First-principles data

formula	symmetry	functional	atomic volume [A^3/atom]	expt.
Pt6CoHf	No. 123	SevenNet-l3i5 (machine-learned potential)	15.6	-
SiO2	P6322	SevenNet-0+D3(BJ) (machine-learned potential)	15.7	SiO2 (P3121): volume = 12.58 Å³/atom (diffraction)